crystal; space group; case; measured; theory; result
AgAl2CuSe4; I-4; -; -; DFT-PBEsol; average volume per atom 23 Å^3/atom
AlN; -; thin film exposing the (10-10) face, approximately 8 Å thick, with Sc on the outermost Al sites; -; DFT-r2SCAN; E_vac − E_VBM 3.7 eV
Mo3NbW2(0 1 0) slab; Amm2; slab thickness = 9.0 Å; -; DFT-PBEsol; electron work function 4.4 eV
Sc2AlN3; C2/m; (100) surface, 13.8 Å film; -; DFT-r2SCAN; calculated minimum vertical band gap 1.018 eV
AgCoSb2Y2; R3m; Mg_Ag defect, 1 of 4 replaced; -; DFT-PBEsol; substitution energy E_sub 1.6 eV
Cu5Pt; C2/m; -; -; MEAM (force field); average volume per atom 12 Å^3/atom
BaCuTeF; P4/nmm; (100) surface, 4.3 Å film; -; SevenNet-l3i5 (machine-learned potential); specific surface energy 0.2 J/m2
ordered In0.5Ga0.5N; Pmc2_1; -; In0.5Ga0.5N (alloy, wurtzite, P63mc): band gap 1.75 eV (film, 295 K, optical absorption); DFT-PBEsol; "calculated largest energy gap near the Fermi level 0.483 eV; calculated HOMO-LUMO gap 0.483 eV"
matlockite-type BaBrF; -; V_Ba^0 defect, 24-atom host supercell; -; DFT-PBEsol; "average displacement of first-nearest-neighbor atoms away from the defect site 0.255 angstrom; maximum host-atom displacement 0.256 angstrom"
AlIr2Si2; P-3m1; Cu_Ir defect, 25% Cu-doped; -; DFT-PBE; DOS near EF (about ±0.4 eV) 0.291 states/eV per atom
Al5GaP6; Cm; V_Al^0 defect (site 2 of 5), 36 atoms per supercell, pure elements as reference; -; SevenNet-0 (machine-learned potential); ΔEf 3.3 eV
AsGa4PSb2; P1; V_As^0 defect, 32 atoms per supercell, pure elements as reference; -; DFT-r2SCAN; ΔEf 2.7 eV